* Ca1 Hg1 Pb2 in P4/mmm: r²SCAN solar absorptivity of a planar surface 19 %, −ε1/ε2 at 532 nm 1.44, reflectance R at λ = 532 nm 75 %, luminous transmittance in daylight (10 nm film) 30 %, polarised reflectance contrast ΔR at 532 nm 15 points, second-highest principal plasma energy divided by the highest 0.91
* NaSmSe2 in R-3m: a thermal average over PBEsol's bands (fitted to HSE06's) conduction-band conductivity mass m*σ based on HSE06 band energies 0.476 m_0, HSE06 hole conductivity mass m*_cond 1.053 m_0
* Be3 Na2 O4 in R32: r²SCAN mean atomic volume 9.2 Å3/atom
* sodium tetrafluoroaurate(III) in I4/mcm: r2SCAN, of the electrons alone, at long wavelengths n 1.575, refractive index anisotropy (Δn) 0.046
* TlInS2-III in P63/mmc: r²SCAN high-frequency dielectric constant 8.92; vs experimental value: TlInS2 (C2/c): electronic permittivity 6.55 (in the basal plane, 300 K, Wemple-DiDomenico fit to the visible and near-infrared index)
* Cs1 H3 Se10 Si4 in P1: r2SCAN+rVV10 mean atomic volume 28.4 Å3/atom
* BaCu2O2 in Fmmm: HSE computed energy gap 1.77 eV
* KPbLaSe3 in Cmcm: r²SCAN mean atomic volume 30.9 Å3/atom
* GeS in R3m: r²SCAN high-frequency dielectric constant 6.32, wavenumber of the softest optical phonon 245 cm^-1, ω_max(Γ) with LO–TO splitting 387 cm^-1, maximum refractive index n over all polarization directions 2.73, average transverse effective charge of germanium 1.81 e; vs experimental value: GeS (Pnma): electronic permittivity 14.8 (along c)
* Ca2 Cu1 H5 in I4mm: r²SCAN mass density 2.91 g/cc, formation energy with respect to competing phases 35 meV atom⁻¹, E_coh per atom 2.94 eV per atom, total DOS at the Fermi energy 0.06 per eV per atom
* As1 Rb1 Rh1 in P4/nmm: r²SCAN electron-phonon resistivity at 300 K 31.8 micro-ohm cm
* La1 O1 Sb1 Zn1 in P4/nmm: r²SCAN mass density 6.62 g/cc, formation energy with respect to competing phases -80 meV atom⁻¹, E_coh per atom 4.64 eV per atom
* NaBa2Au3 in Cmmm: r²SCAN computed energy gap 0.00 eV
* P1 Pb1 S4 Tl1 in Pnma: r2SCAN, of the electrons alone, at long wavelengths refractive index anisotropy (Δn) 0.055, n 2.586
* Ag1 Na2 S3 Sb1 in Cm: r²SCAN largest principal effective mass of holes 11.36 m_0, vertical energy spacing from the valence band edge to the next band below 0.81 eV, minimum energy separation to the next conduction band for states near the CBM 0.44 eV, minimum splitting between the top two valence bands near the VBM 0.55 eV, energy separation between the CBM and the opposite-spin conduction band edge 0.00 eV, energy separation between the VBM and the opposite-spin valence band edge 0.00 eV
* S3 Sb1 Tl3 in R3m: HSE computed minimum direct energy gap 1.23 eV